Lu2Ni3B6 (Cmmm): theory against experiment

Volume: calculated: DFT-PBE 10.16 Å³/atom; DFT (r2SCAN) 10.05 Å³/atom | expt.: 10.29 Å³/atom (diffraction)